{"compound": "hexagonal BN", "method": "rev-vdW-DF2", "remark": "doubtful: the differences between the cells may be largely numerical noise or rounding; without LO-TO splitting", "maximum zone-center phonon frequency (no LO-TO splitting) [cm⁻¹]": 1354, "lab value": "highest zone-centre phonon = 1367 cm⁻¹ (hexagonal, AA' stacking, infrared spectroscopy)"}
{"compound": "ScTe3Tl", "space_group": "Cmc2_1", "method": "rVV10", "remark": "without LO-TO splitting", "maximum zone-center phonon frequency (no LO-TO splitting) [cm⁻¹]": 216}
{"compound": "SrCuGe", "space_group": "P63/mmc", "method": "r²SCAN", "remark": "without LO-TO splitting", "maximum zone-center phonon frequency (no LO-TO splitting) [cm⁻¹]": 224}
{"compound": "Mg2SeTe", "space_group": "R3m", "system": "(0001) plane strained biaxially by -3.6%, remaining dimensions unchanged", "method": "GGA-PBEsol", "remark": "without LO-TO splitting", "maximum zone-center phonon frequency (no LO-TO splitting) [cm⁻¹]": 327}
{"compound": "CaHgO2", "space_group": "P6_3/mmc", "method": "r²SCAN", "remark": "without LO-TO splitting", "maximum zone-center phonon frequency (no LO-TO splitting) [cm⁻¹]": 735}
{"compound": "HgMg3Se3Te", "space_group": "P3m1", "system": "(11-20) plane strained biaxially by +2.4%, remaining dimensions unchanged", "method": "r²SCAN", "remark": "without LO-TO splitting", "maximum zone-center phonon frequency (no LO-TO splitting) [cm⁻¹]": 280}
{"compound": "Nb3Ni", "space_group": "Pm-3n", "method": "SevenNet-l3i5 (machine-learned potential)", "remark": "without LO-TO splitting", "maximum zone-center phonon frequency (no LO-TO splitting) [cm⁻¹]": 245}
{"compound": "Al2CuSe4", "space_group": "I-42m", "method": "GGA-PBEsol", "remark": "without LO-TO splitting", "maximum zone-center phonon frequency (no LO-TO splitting) [cm⁻¹]": 396}
{"compound": "hexagonal B2Hf", "system": "+2% strain along [1-100], no Poisson relaxation", "method": "PET-OMAD-S (machine-learned potential)", "remark": "without LO-TO splitting", "maximum zone-center phonon frequency (no LO-TO splitting) [cm⁻¹]": 753}
{"compound": "Al4PSb3", "space_group": "Amm2", "method": "r²SCAN", "remark": "without LO-TO splitting", "maximum zone-center phonon frequency (no LO-TO splitting) [cm⁻¹]": 372}
{"compound": "F6RhSr", "space_group": "R-3", "method": "SevenNet-l3i5 (machine-learned potential)", "remark": "without LO-TO splitting", "maximum zone-center phonon frequency (no LO-TO splitting) [cm⁻¹]": 566}
{"compound": "ilmenite NiTiO3", "space_group": "R-3", "system": "+4.5% uniaxial strain along [1-100]", "method": "HSE", "remark": "not the ground state; without LO-TO splitting", "maximum zone-center phonon frequency (no LO-TO splitting) [cm⁻¹]": 710, "lab value": "unstrained NiTiO3 (R-3): highest zone-centre phonon = 705 cm⁻¹ (powder, Raman spectroscopy)"}
{"compound": "B6P", "space_group": "R-3m", "system": "at 15 GPa", "method": "GGA-PBEsol", "remark": "without LO-TO splitting", "maximum zone-center phonon frequency (no LO-TO splitting) [cm⁻¹]": 1147}
{"compound": "Mg3O8V2", "space_group": "Cmce", "system": "+3.6% strain along [001], no Poisson relaxation", "method": "r²SCAN", "remark": "without LO-TO splitting", "maximum zone-center phonon frequency (no LO-TO splitting) [cm⁻¹]": 913}
{"compound": "Al3BP3As", "space_group": "Pmm2", "method": "GGA-PBEsol", "remark": "without LO-TO splitting", "maximum zone-center phonon frequency (no LO-TO splitting) [cm⁻¹]": 641}
{"compound": "AuIn2", "space_group": "Fm-3m", "method": "GGA-PBEsol", "remark": "without LO-TO splitting", "maximum zone-center phonon frequency (no LO-TO splitting) [cm⁻¹]": 120}
{"compound": "2H-S2W", "system": "P = 2 GPa", "method": "r2SCAN+D3(BJ)", "remark": "without LO-TO splitting", "maximum zone-center phonon frequency (no LO-TO splitting) [cm⁻¹]": 450, "lab value": "S2W (P63/mmc) at ambient pressure: highest zone-centre phonon = 438.3 cm⁻¹ (powder, 300 K, infrared reflectance)"}
{"compound": "SrAu2Al", "space_group": "R-3m", "method": "GGA-PBEsol", "remark": "without LO-TO splitting", "maximum zone-center phonon frequency (no LO-TO splitting) [cm⁻¹]": 277}
{"compound": "Cd4S2SeTe", "space_group": "I-42m", "method": "Stillinger-Weber (force field)", "remark": "without LO-TO splitting", "maximum zone-center phonon frequency (no LO-TO splitting) [cm⁻¹]": 365}
{"compound": "Pd2Si", "space_group": "Fm-3m", "method": "HISS", "remark": "without LO-TO splitting", "maximum zone-center phonon frequency (no LO-TO splitting) [cm⁻¹]": 311}
{"compound": "RhSn2", "space_group": "I4/mcm", "system": "(110) biaxial strain, ε = +1%", "method": "MACE-MPA-0 (machine-learned potential)", "remark": "without LO-TO splitting", "maximum zone-center phonon frequency (no LO-TO splitting) [cm⁻¹]": 153}
{"compound": "Ga4P2AsSb", "space_group": "P3m1", "method": "GFN1-xTB (tight binding)", "remark": "without LO-TO splitting", "maximum zone-center phonon frequency (no LO-TO splitting) [cm⁻¹]": 333}
{"compound": "YNbO4", "space_group": "I41/amd", "system": "+3% shear strain between [100] and [001]", "method": "r²SCAN", "remark": "without LO-TO splitting", "maximum zone-center phonon frequency (no LO-TO splitting) [cm⁻¹]": 908, "lab value": "unstrained YNbO4 (M fergusonite (monoclinic), C2/c): highest zone-centre phonon = 832 cm⁻¹ (Raman-active modes only, Raman spectroscopy)"}
{"compound": "δ1-MoN", "system": "+3.6% [11-20]/[0001] shear strain", "method": "PET-OMat-S (machine-learned potential)", "remark": "without LO-TO splitting", "maximum zone-center phonon frequency (no LO-TO splitting) [cm⁻¹]": 464}